When A15 Ta3Sb is calculated with MACE-MPA-0 (machine-learned potential), the ΔHf is -0.09 eV per atom.
When CdMgMo2O8 in P2 is calculated with DFT-LDA, the ΔHf is -2.37 eV per atom.
When BaCaMg8Y2 in P3m1 is calculated with PW91 (remark: doubtful: it includes the strain energy of another functional's geometry), the ΔHf is -0.07 eV per atom.
When Ru7Ir3 in P3m1 is calculated with DFT (PBE) (remark: doubtful: it includes the strain energy of another functional's geometry), the ΔHf is -0.01 eV per atom.
When HfZrN2 in Pm is calculated with PET-OMat-S (machine-learned potential), the ΔHf is -1.82 eV per atom.
We ran PET-OMat-S (machine-learned potential) on LaRe2SiC in Cmcm and found that its ΔHf is -0.44 eV per atom.
When cinnabar CdTe is calculated with r2SCAN meta-GGA, the ΔHf is -0.47 eV per atom. Experiment gives CdTe (zincblende, F-43m) a formation enthalpy of -100.5 kJ/mol (298.15 K).
When cubic BP is calculated with r²SCAN+D4, the ΔHf is -0.51 eV per atom. In the lab, BP (F-43m) shows a formation enthalpy of -115 kJ/mol, or -0.598 eV per atom (give or take 0.024, from β-rhombohedral boron and white phosphorus, at 298 K, by fluorine combustion calorimetry).
We ran DFT (PBEsol) on Ag3Pt in Pm-3m and found that its ΔHf is 0.02 eV per atom.
We ran DFT (PBEsol) on Ta2NbSi6 in C222 and found that its ΔHf is -0.61 eV per atom.
When Sn2S3Se in Cm is calculated with DFT-LDA (remark: doubtful: it includes the strain energy of another functional's geometry), the ΔHf is -0.47 eV per atom.
When ilmenite KSbO3 is calculated with DFT (PBEsol) (remark: doubtful: it includes the strain energy of another functional's geometry), the ΔHf is -1.69 eV per atom.
When HfSnGeSiO8 in Imm2 is calculated with r²SCAN+D3(BJ)-ATM, the ΔHf is -2.50 eV per atom.
We ran DFT (PBEsol) on Y3InPN3 in P4/mmm and found that its ΔHf is -1.04 eV per atom.
When MgCd2Zn3O6 in P31m is calculated with DFT-LDA, the ΔHf is -1.61 eV per atom.
We ran revPBE on NaBiZrTiO6 in Cm (remark: doubtful: it includes the strain energy of another functional's geometry) and found that its ΔHf is -2.35 eV per atom.